| Compound | Symmetry | System | experimental value | Theory | Result |
|---|---|---|---|---|---|
| trigonal PtZrS2Se2 | P-3m1 | - | - | r2SCAN+D3(BJ) | density 6.301 g/cm³; mean distance to the nearest neighbour 2.535 Å; lattice constant a 3.684 Å; lattice constant c 11.40 Å; mean distance from the Zr site to its 6 nearest neighbours 2.567 Å |
| solid hydrogen peroxide (HO) | P4_12_12 | under an applied pressure of 8 GPa | HO (P41212) at ambient pressure: volume = 8.24 Å³/atom (diffraction) | r2SCAN+D3(BJ) | volume 6.2 Å³ per atom |